Computed values

Calculations on orthorhombic yttrium orthoferrite in Pnma, #62 with PBE+U yield a unit-cell parameter a of 5.645 Å, a cell parameter along the b axis of 7.710 Å and a unit-cell parameter c of 5.321 Å. Measurements on it find a = 5.601, b = 7.613, c = 5.285 Å (295 K, powder XRD, on the paper's own axes).